DFT results

r2SCAN predicts that Co2B2O5 [P-1] has a ΔE<sub>f</sub> of -1.93 eV atom⁻¹. r2SCAN+U predicts that Ni2(PO4)Cl [I41/amd] has a ΔE<sub>f</sub> of -1.69 eV atom⁻¹. r2SCAN gives Lu<sub>2</sub>Ni<sub>2</sub>Ge [Immm] a mass per unit volume of 10.51 g/cc, a cohesive energy of 5.01 eV atom⁻¹ and a D(E<sub>F</sub>) of 0.62 per eV per atom. r2SCAN gives SrOs<sub>2</sub>Si<sub>2</sub> [I4/mmm] (NSP calculation) a bulk modulus B<sub>0</sub> of 99 GPa. r2SCAN+rVV10 predicts that CuCrZr<sub>2</sub>Se<sub>4</sub> [P-3m1] has a maximum local moment m<sub>max</sub> of 3.65 μ_B, a magnetization of 0.00 T, an absolute DOS spin polarization at E<sub>F</sub> of 0.0 % and an energy of the lowest non-ferromagnetic order relative to the ferromagnetic state of -3 meV per magnetic atom. r2SCAN+U predicts that iron antimonate [P2/c] has an average volume per atom of 12.4 Å3/atom. r2SCAN predicts that ZrMoGe [I4/mmm] has a magnetic moment per atom of 0.00 μ_B/atom. r2SCAN gives Cu<sub>2</sub>Pd<sub>3</sub>F<sub>10</sub> [P2<sub>1</sub>/c] an average volume per atom of 12.9 Å3/atom. r2SCAN predicts that RaRuPdSb<sub>2</sub> [P4/nmm] has a ΔE<sub>f</sub> of -0.59 eV atom⁻¹. DFT (r2SCAN) gives RbK2FeF6 [Fm-3m] (start: r²SCAN) a band gap of the r2SCAN starting point for G0W0 of 2.72 eV. r2SCAN+rVV10 gives CoFeTe2 [P-3m1] a ΔE<sub>f</sub> of -0.01 eV atom⁻¹. LDA gives ZnMnO<sub>2</sub> [I-42d] a magnetic moment per atom of 0.00 μ_B/atom. PBE gives K2Ni2CrF9 [P4mm] a magnetic moment per atom of 0.00 μ_B/atom. PBE predicts that K<sub>8</sub>Te<sub>7</sub> [P-6m2] has a mass per unit volume of 3.10 g/cc, an energy relative to competing phases of 27 meV/atom and a cohesive energy of 2.45 eV atom⁻¹. PBE predicts that NaLa2TaO6 [P21/c] has a theoretical band gap of 4.02 eV. vdW-DF3-opt2 gives AuIrS<sub>2</sub> [P2/c] a magnetic moment per atom of 0.00 μ_B/atom. PBE predicts that LaPdTe [P6<sub>3</sub>/mmc] has an average volume per atom of 25.7 Å3/atom. r2SCAN predicts that K<sub>2</sub>PtBr<sub>5</sub> [P4/m] has a magnetic moment per atom of 0.00 μ_B/atom. PBE predicts that SrZr(BO<sub>3</sub>)<sub>2</sub> [R-3] has a ΔE<sub>f</sub> of -2.93 eV atom⁻¹. r2SCAN gives ZrNbAl [Pnma] an energy relative to competing phases of 82 meV/atom. r2SCAN predicts that K<sub>2</sub>LiBO<sub>3</sub> [C2/m] has an average volume per atom of 16.2 Å3/atom. As measured, K2LiBO3 (C2) has a volume of 13.66 Å³/atom (diffraction). r2SCAN gives GdRu<sub>4</sub>Sn<sub>3</sub> [Im-3m] a ΔE<sub>f</sub> of -0.24 eV atom⁻¹. r2SCAN+rVV10 gives LiOH·2H<sub>2</sub>O [Ama2] a ΔE<sub>f</sub> of -1.26 eV atom⁻¹. PBE predicts that ZrNi<sub>3</sub> [R-3m] has a mass per unit volume of 8.41 g/cc, an energy relative to competing phases of 10 meV/atom, a cohesive energy of 5.59 eV atom⁻¹ and a D(E<sub>F</sub>) of 0.33 per eV per atom. In experiments on ZrNi3 (P63/mmc), the density is 8.3 g/cm³. r2SCAN+rVV10 predicts that Pd3Pb2Te2 [Pmmn] has a mass per unit volume of 9.93 g/cc, an energy relative to competing phases of 7 meV/atom, a cohesive energy of 3.91 eV atom⁻¹ and a D(E<sub>F</sub>) of 0.23 per eV per atom. As measured, Pd3Pb2Te2 (Pmmn) has a density of 10.18 g/cm³ (pašavaite, calculated from X-ray cell). r2SCAN gives dicobalt phosphide [Amm2] an average volume per atom of 10.6 Å3/atom. In experiments on Co2P (Pnma), the volume is 10.92 Å³/atom (diffraction). r2SCAN gives LaZn<sub>2</sub>Ga<sub>2</sub> [P4/nmm] a mass per unit volume of 6.97 g/cc, an energy relative to competing phases of 17 meV/atom, a cohesive energy of 3.08 eV atom⁻¹ and a D(E<sub>F</sub>) of 0.29 per eV per atom. r2SCAN predicts that antiperovskite La<sub>3</sub>SnN has an average volume per atom of 26.7 Å3/atom. r2SCAN gives Ni8Sn [I4/mmm] a mass per unit volume of 9.47 g/cc, an energy relative to competing phases of 54 meV/atom, a cohesive energy of 4.50 eV atom⁻¹ and a D(E<sub>F</sub>) of 1.03 per eV per atom. HSE06 predicts that arsenopyrite-type RuAsS has a theoretical band gap of 1.57 eV. When RuAsS (P21/c) is measured, the optical gap is 1.2 eV (arsenopyrite type, 298 K, approximate, diffuse reflectance). r2SCAN+rVV10 predicts that NH<sub>4</sub>MoCl<sub>4</sub> [C2] has a magnetic moment per atom of 0.00 μ_B/atom. r2SCAN+U predicts that Bi<sub>2</sub>CoO<sub>6</sub> [P4<sub>2</sub>/mnm] has a mass per unit volume of 8.30 g/cc, an energy relative to competing phases of 44 meV/atom and a D(E<sub>F</sub>) of 0.14 per eV per atom.